{"compound": "Pb5O4S", "space_group": "P21/m", "method": "r2SCAN+rVV10", "theoretical bandgap energy [eV]": 1.41}
{"compound": "(SCl2F)(BF4)", "space_group": "Cm", "method": "r2SCAN+D4", "theoretical bandgap energy [eV]": 4.68}
{"compound": "LaAu3", "space_group": "Cmcm", "method": "DFT-r2SCAN", "theoretical bandgap energy [eV]": 0.00}
{"compound": "Cs2Pd3S4", "space_group": "Fmmm", "method": "DFT-HSE06", "theoretical bandgap energy [eV]": 2.35}
{"compound": "Lu3Ni2B2C3", "space_group": "I4/mmm", "method": "DFT-r2SCAN", "theoretical bandgap energy [eV]": 0.00}
{"compound": "zabuyelite (lithium carbonate)", "method": "r2SCAN+rVV10", "theoretical bandgap energy [eV]": 6.11, "experimental value": "optical gap = 7.5 eV (roughly, between 7.1 and 7.6 eV by the onset's assumed shape, at 295 K, by reflection electron energy loss spectroscopy)"}
{"compound": "TlCuThTeSe2", "space_group": "Cmcm", "method": "DFT-HSE06", "theoretical bandgap energy [eV]": 2.05}
{"compound": "Al7Se10", "space_group": "R32", "method": "DFT-HSE06", "theoretical bandgap energy [eV]": 2.97}